DFT results

LDA+SOC gives the (001) surface of rock-salt NaBr (Fm-3m) (6.0 Å film) a CBM depth below vacuum of 2.7 eV. As measured, NaBr (Fm-3m) has an electron affinity of 0.4 eV (experimental parameter quoted from the review by Poole et al.). HSE06@PBE predicts that a (110)-oriented film of sodium selenide (approx. thickness 10 Å, Li instead of the outermost Na) has a CBM depth below vacuum of 2.8 eV. PBE0@PBE predicts that the (1 1 0) surface of Mg2SO (P4/mmm) (film thickness 14.6 Å) has a CBM depth below vacuum of 2.0 eV. PBE0@PBE predicts that the (101) surface of Bi2O2Se (I4/mmm) (11.2 Å film) has a CBM depth below vacuum of 2.8 eV. DFT (PBEsol) gives a 2D sheet of Sb3GaSe2S2Te2 (remark: doubtful) a CBM depth below vacuum of 4.7 eV. r2SCAN meta-GGA predicts that the (1 1 0) surface of beta-cristobalite silica (I-42d) (film thickness 8.9 Å) has a CBM depth below vacuum of 4.3 eV. When SiO2 (amorphous) is measured, the electron affinity is 0.9 eV (298 K). rSCAN gives a 2D sheet of P-gold(I) bromide (layer count 5) a CBM depth below vacuum of 3.8 eV. DFT-LDA predicts that a (100) film of Ga2O3 (about 12 Å thick, with In for the outermost Ga) has a CBM depth below vacuum of 4.7 eV. HSE06@PBE gives the (1 1 0) surface of LiSi2N3 (Cmc2_1) (film thickness 9.2 Å) a CBM depth below vacuum of 1.5 eV. DFT (PBEsol) predicts that the (0 0 1) surface of theta-alumina (film thickness 16.4 Å) has a CBM depth below vacuum of 3.8 eV. When Al2O3 (amorphous) is measured, the electron affinity is 3 eV. HSE06@PBE predicts that the (0 0 1) surface of Ga2Ge2O7 (C2/c) (film thickness 13.9 Å) has a CBM depth below vacuum of 4.3 eV. DFT-LDA gives a 2D sheet of orthorhombic germanium selenide (1L nanosheet) a CBM depth below vacuum of 3.7 eV. As measured, GeSe (Pnma) has an electron affinity of 4.27 eV (ionisation energy less the band gap). r2SCAN meta-GGA predicts that the (001) surface of Ruddlesden-Popper Ba2PbO4 (I4/mmm) (20.1 Å film) has a CBM depth below vacuum of 2.7 eV. PBE0 gives the (1 1 0) surface of Pb3SnSeTe3 (P4/mmm) (film thickness 16.1 Å) a CBM depth below vacuum of 3.5 eV. DFT (PBEsol) gives the (010) surface of Ga4PAsSb2 (Cm) (4.1 Å film) a CBM depth below vacuum of 3.8 eV. DFT (PBEsol) gives the (0 0 1) surface of rock-salt lead telluride (Fm-3m) (film thickness 12.9 Å) a CBM depth below vacuum of 3.6 eV. In experiments on PbTe (Fm-3m), the electron affinity is 4.6 eV.